First-principles data

Q: What does RS-DDH give for MgZn₄S₃Te₂ [Imm2] (uniaxial strain ε = -1% along [100])?
A: The theoretical direct gap Eg,dir is 2.207 eV.

Q: What does DFT-HSE06 give for MgHgGe₂As₄ [I-4] (uniaxial strain ε = +2.4% along [001])?
A: The theoretical direct gap Eg,dir is 0.651 eV, the energy relative to the unstrained structure is 2.295 meV atom⁻¹ and the longitudinal stress in uniaxial tension (+) or compression (−) is 1.258 GPa.

Task: estimate the DFT-HSE06 result for Ga₃Al₂P₃Sb₂ [Imm2] (under biaxial strain of -3% in the (001) plane, other dimensions fixed).
Answer: theoretical direct gap Eg,dir 0.829 eV

Q: What does DD-RSH-CAM give for Cu2ZnCl4 [P-42m] (on the lattice of Cu2ZnBr4)?
A: The theoretical direct gap Eg,dir is 5.534 eV.

Q: What does DD-PBE0 give for monoclinic HfO2 [P21/c]?
A: The theoretical direct gap Eg,dir is 6.053 eV.
In experiments on it, the smallest direct gap is 5.61 eV (monoclinic, powder, 300 K, diffuse reflectance).

Task: estimate the sX-LDA result for CsK4H5 [C2/m] (-0.5% biaxial strain in the (001) plane).
Answer: theoretical direct gap Eg,dir 3.282 eV

Task: estimate the DFT-HSE06 result for Ga3AlP2As2 [Cmm2].
Answer: theoretical direct gap Eg,dir 1.929 eV

Task: estimate the WC result for RbLaS2 [R3m] (on the lattice of CsLaS2).
Answer: theoretical direct gap Eg,dir 2.883 eV

Q: What does DD-RSH-CAM give for AlVO₄ [F-43m] ((001) biaxial strain, ε = -1%)?
A: The theoretical direct gap Eg,dir is 8.490 eV.

Task: estimate the DFT-HSE06 result for Mg5ZnO6 [P-3m1] (at 5 GPa).
Answer: theoretical direct gap Eg,dir 5.594 eV

Q: What does DFT-HSE06 give for Cu₂GeS₃ [Imm2] (-2.25% uniaxial deformation along [010], cell otherwise fixed) (remark: doubtful)?
A: The theoretical direct gap Eg,dir is 0.758 eV.
When unstrained Cu2GeS3 (Cc) is measured, the band gap is 1.65 eV (powder, 295 K, quantum-efficiency edge).

Task: estimate the DFT-HSE06 result for zinc-blende SiGe.
Answer: theoretical direct gap Eg,dir 2.498 eV

Task: estimate the AK13 result for Cd₄Hg₂Se₂TeS₃ [C2].
Answer: theoretical direct gap Eg,dir 1.413 eV

Q: What does evGW0@PBEsol give for LiClF2 [P63/mmc]?
A: The theoretical direct gap Eg,dir is 5.958 eV.

Task: estimate the HSE06+D3 result for hexagonal HgO (remark: doubtful: two programs disagree under rVV10).
Answer: theoretical direct gap Eg,dir 2.812 eV

Q: What does DFT-HSE06 give for Mg₂ZnN₂ [I4/mmm] (uniaxial strain ε = -2% along [100])?
A: The theoretical direct gap Eg,dir is 1.194 eV.